DFT results

DFT-r2SCAN predicts that Cr3Ti2CN4 (R-3m) has a V/N of 9.3 Å3/atom.
r2SCAN+rVV10 predicts that K2GaAlTe4 (C2) has a V/N of 35.4 Å3/atom.
r2SCAN+rVV10 predicts that Na3SeF (Pm-3m) has a V/N of 17.7 Å3/atom.
DFT-r2SCAN gives Li2CaBi2 (I4/mmm) a V/N of 25.9 Å3/atom.
DFT-r2SCAN predicts that Hg2SnCl6 (C2/m) has a V/N of 27.7 Å3/atom.
DFT-r2SCAN gives LuCuZnAl (F-43m) a V/N of 16.3 Å3/atom.
DFT-r2SCAN gives sodium nitrate (NaNO3) (P2/c) a V/N of 12.6 Å3/atom. Experimentally, NaNO3 (R-3c) has a volume of 12.50 Å³/atom (diffraction).
HSE06+D3 predicts that NH4IBr2 (P-42m) has a V/N of 19.9 Å3/atom.
DFT-r2SCAN predicts that sodium antimonate (NaSbO3) (Cmcm) has a V/N of 11.8 Å3/atom. As measured, NaSbO3 (R-3) has a volume of 12.92 Å³/atom (diffraction).
DFT-r2SCAN predicts that ReIr3B2 (I4/mmm) has a V/N of 12.5 Å3/atom.
DFT-r2SCAN predicts that Y3Mg3N5 (R3m) has a V/N of 13.7 Å3/atom.
DFT-r2SCAN predicts that LaB2N3 (P-62m) has a V/N of 11.5 Å3/atom.